First-principles data

F8 Li6 Mg1 (Fm-3m), under biaxial strain of -2% in the (110) plane; HSE06@PBE; theoretical lowest direct bandgap 10.87 eV
TiPtSi (F-43m); PBE0; theoretical lowest direct bandgap 3.324 eV
C4 Si1 Sn3 (P-43m), under biaxial strain of +1.2% in the (001) plane; HSE06; theoretical lowest direct bandgap 2.342 eV
inverse spinel magnesium gallate (Imma); HSE06@PBE; theoretical lowest direct bandgap 4.394 eV
O5 Ti1 W1 (I4mm), under 3 GPa; LDA; theoretical lowest direct bandgap 0.537 eV
Mo1 O6 W1 (P4mm), -2.4% biaxial strain in (001), no Poisson relaxation; PBE0@PBE; theoretical lowest direct bandgap 2.355 eV
alpha-calcium fluoride; HSE06@PBE; theoretical lowest direct bandgap 9.789 eV; vs measured: smallest direct gap 12.1 eV (far-UV reflectance)
CdI2-type MgBr2 (P-3m1), +0.5% biaxial strain in the (0001) plane; HSE06@PBE; theoretical lowest direct bandgap 5.482 eV; vs measured: unstrained MgBr2 (P-3m1): band gap 8.2 eV
thortveitite-type yttrium disilicate, uniaxially strained by +3% along [001]; HSE06@PBE; theoretical lowest direct bandgap 6.719 eV
potassium lutetium sulfide (R-3m), under biaxial strain of -3% in the (10-10) plane; HSE06@PBE; theoretical lowest direct bandgap 4.083 eV
Al1 C2 Sc1 Zn1 (P-4m2), under 6 GPa; PBE0; theoretical lowest direct bandgap 2.121 eV
Mg5 O6 Zn1 (Cmmm); PBE; theoretical lowest direct bandgap 3.938 eV
cubic lead titanate, under 4 GPa; PBE; theoretical lowest direct bandgap 1.647 eV
body-centered tetragonal zinc oxide, under biaxial strain of +3% in the (001) plane; r2SCAN; theoretical lowest direct bandgap 1.074 eV; vs measured: unstrained ZnO (P63mc): band gap 3.25 eV
Cd2 I1 P1 (P3m1), uniaxial [11-20] strain of +3%, laterally clamped; PBE (remark: doubtful: the gap is so narrow that the bands may be crossed or inverted); theoretical lowest direct bandgap 0.081 eV
zirconium titanate (I-4m2); LDA; theoretical lowest direct bandgap 2.514 eV; vs measured: ZrTiO4 (alloy, Pbcn): band gap 3.65 eV (diffuse reflectance at room temperature)
gallium nitride, under biaxial strain of +2% in the (0001) plane; revPBE+D3(BJ); theoretical lowest direct bandgap 1.639 eV; vs measured: unstrained GaN (P63mc): band gap 3.39 eV (300 K)
O6 Pb2 Si1 Ti1 (P4/mmm); GLLB-SC; theoretical lowest direct bandgap 2.640 eV
theta-alumina (C2/m), under biaxial strain of -0.8% in the (001) plane; HSE06@PBE; theoretical lowest direct bandgap 6.891 eV; vs measured: unstrained Al2O3 (α, R-3c): band gap 8.7 eV (single crystal)
Ge1 O8 Si3 (Cmmm); HSE06@PBE; theoretical lowest direct bandgap 5.929 eV
alpha-TiNBr (Pmmn), +0.75% biaxial strain in the (001) plane; HSEsol; theoretical lowest direct bandgap 1.438 eV
sodium yttrium fluoride (R-3m), uniaxially strained by +0.5% along [0001]; GW (G0W0@PBE); theoretical lowest direct bandgap 10.15 eV
N8 Si5 Zr1 (Pm), at the lattice parameters of GeSi5N8; PBEsol; theoretical lowest direct bandgap 3.037 eV
Ca1 P2 Zn2 (P-3m1), +2% biaxial strain in (0001), no Poisson relaxation; PBEsol; theoretical lowest direct bandgap 0.760 eV
Mg3Sb2 (P-3m1); PBE0; theoretical lowest direct bandgap 2.448 eV
Ga1 Li1 O4 Si1 (C2/m), under 4 GPa; PBEsol; theoretical lowest direct bandgap 3.791 eV
Al1 B2 N2 P1 (P3m1); PBEsol; theoretical lowest direct bandgap 1.121 eV
GeSi4C7 (P-6); PBE+D3(BJ); theoretical lowest direct bandgap 0.286 eV
cubic rubidium niobate; PBE0@PBE; theoretical lowest direct bandgap 4.451 eV
Cd2SnMgO4 (Pmm2); HSE06@PBE; theoretical lowest direct bandgap 2.486 eV
α-germanium nitride; HSE06@PBE; theoretical lowest direct bandgap 3.435 eV
Mg1 Pb1 S2 (R3m), under 8 GPa; revPBE; theoretical lowest direct bandgap 1.540 eV